Mg2CdF6 (No. 60), ion: Mn2+; a hybrid's calculation of manganese's light (HSE06 ΔSCF on r2SCAN+U's structure, scaled to measurement); Mn²⁺ emission energy: 2.26 eV
BaAg (No. 63); r2SCAN+rVV10; bulk modulus B: 25 GPa
Ti7MoN8 (P63/mmc); DFT-r2SCAN; bulk modulus B: 302 GPa
SrCu2Si (No. 59), (012) facet; DFT-r2SCAN; WF: 3.49 eV